Simulation summary

InTlF6 (R-3, #148), lattice fixed to that of InRhF6 / HSE06 / calculated E_gap: 4.89 eV
ordered Mg0.5Cd0.25Zn0.25Te (Cm, #8), ε_[001] = -0.5%, uniaxial / GW (G0W0@PBEsol) / calculated E_gap: 2.31 eV
Hg2Zn2STe3 (Pmmm) / HSE06 / calculated E_gap: 0.00 eV
TiFe2Al (P4/mmm), -2.25% biaxial strain in the (100) plane, other dimensions held / vdW-DF2 / calculated E_gap: 0.00 eV
LiGeN (Pnma, #62) / HSE06 / calculated E_gap: 3.46 eV
Nb3Au2 (I4/mmm) / SOGGA / calculated E_gap: 0.00 eV
TaCr3S8 (R-3m), spins up-up-down / PBEsol / calculated E_gap: 0.00 eV
ZnSnCl6 (R-3), +1.5% biaxial strain in the (0001) plane / r²SCAN / calculated E_gap: 2.35 eV
ZrS2 (P6_3mc, #186) / r2SCAN+rVV10 / calculated E_gap: 1.28 eV; vs experimental value: ZrS2 (1T octahedral layered, P-3m1): band gap = 1.68 eV
CaRhCoP2 (I-4m2, #119), (100) in-plane biaxial strain of +1.5%, no out-of-plane cell relaxation / PBEsol+DMFT / calculated E_gap: 0.00 eV
NiAl4 (I4/m, #87), (001) in-plane biaxial strain of +2.4%, no out-of-plane cell relaxation / OFR2 / calculated E_gap: 0.00 eV
Sc2Y2GaN5 (R-3m, #166) / GW (G0W0@HSE06) / calculated E_gap: 1.16 eV
VAs2 (I4/mmm, #139) / r2SCAN+D3(BJ) / calculated E_gap: 0.00 eV
4H-SnS2 (P63mc), +2% uniaxial strain along [11-20], other dimensions held / DD-r2SCANH / calculated E_gap: 2.38 eV; vs experimental value: unstrained SnS2 (4-layer polytype, P63mc): band gap = 2.22 eV (optical absorption)
Cs2Au2HfSe4 (C222, #21), lattice fixed to that of Cs2Ag2HfSe4 / LDA / calculated E_gap: 1.17 eV
SrCoHgGa2 (P4/mmm) / PBEsol+SOC / calculated E_gap: 0.00 eV
AgPS (Pnma, #62) / HSE06 / calculated E_gap: 0.91 eV
CdS (P3m1, #156), lattice fixed to that of HgS / HSE06 / calculated E_gap: 2.08 eV; vs experimental value: unstrained CdS (P63mc): band gap = 2.42 eV
C9H5N (P-1), at 1 GPa / HSE06+D3(BJ) / calculated E_gap: 3.75 eV
C28H26N4S4 (P-1, #2) / MVS / calculated E_gap: 0.93 eV
cubic AlN (F-43m, #216) / HSE06 / calculated E_gap: 4.58 eV; vs experimental value: band gap = 5.34 eV (zinc blende, indirect)
MnMoAs2 (Pmn21), spins up-up-down-down / PBEsol / calculated E_gap: 0.00 eV
Au2HPSe4 (P1, #1) / evGW@r2SCAN / calculated E_gap: 2.82 eV
C14H8ClNO2 (P2_12_12_1, #19), under 1.5 GPa pressure / HSE06+D3(BJ) (remark: doubtful: the cell isn't fully relaxed) / calculated E_gap: 2.74 eV
β-InSe, ε_[0001] = +2%, uniaxial / r2SCAN+D3(BJ) / calculated E_gap: 1.02 eV; vs experimental value: InSe (P63/mmc): band gap = 1.34 eV (as the energy of the lowest free exciton, at 17 K, by optical absorption, on a single crystal)
Li2CdSiSe3Te (Cm, #8) / HSE06 / calculated E_gap: 2.34 eV
Zr4SiC5 (R3m, #160) / r2SCAN+rVV10 / calculated E_gap: 0.00 eV
ordered ZrTe0.5Se0.5 (P-6m2, #187) / AM05 / calculated E_gap: 0.00 eV
ordered Sc3Te0.5Se0.5 (Amm2, #38), +3% equibiaxial strain in (001) / rMS-RPBEl / calculated E_gap: 0.00 eV
BaAuCu2 (R-3m) / LDA / calculated E_gap: 0.00 eV
ordered SrS0.25Se0.75 (P4/mmm, #123) / CAM-B3LYP / calculated E_gap: 6.00 eV
ordered InGaS0.5Te2.5 (Cm, #8) / HSE06 / calculated E_gap: 0.63 eV